Simulation summary

When AgAsHgO3 (Cc) is calculated with r²SCAN, the calculated smallest direct gap is 1.935 eV.
We ran r2SCAN+rVV10 on InTe (R3m) and found that its calculated smallest direct gap is 0.750 eV. Measurements on InTe (I4/mcm) find a band gap of 0.22 eV (polycrystal, optical absorption).
We ran HSE06@PBE on ordered In0.5Ga0.5N (P3m1) and found that its calculated smallest direct gap is 1.336 eV. Experimentally, In0.5Ga0.5N (alloy, wurtzite, P63mc) has a band gap of 1.75 eV (film, 295 K, optical absorption).
When ordered Ge1.5Si1.5N4 (Imm2) (biaxial ε∥ = -1%, (001) plane) is calculated with PBEsol, the calculated smallest direct gap is 1.975 eV.
We ran PBE0 on O2Ti (anatase) (biaxial ε∥ = +2.4%, (001) plane) and found that its calculated smallest direct gap is 4.517 eV. In the lab, unstrained O2Ti (anatase, I41/amd) shows a smallest direct gap of 3.5 eV.
We ran GW (G0W0 from PBE) on zinc-blende AlAs and found that its calculated smallest direct gap is 2.760 eV. When it is measured, the smallest direct gap is 3.0 eV (approximate).
We ran r2SCAN+rVV10 on CdO2Sn (P4mm) and found that its calculated smallest direct gap is 1.208 eV.
When ferroelectric orthorhombic HfO2 (-1.6% strain applied along the [010] axis) is calculated with HSE06@PBE, the calculated smallest direct gap is 6.515 eV. As measured, unstrained HfO2 (phase not stated) has a smallest direct gap of 5.9 eV.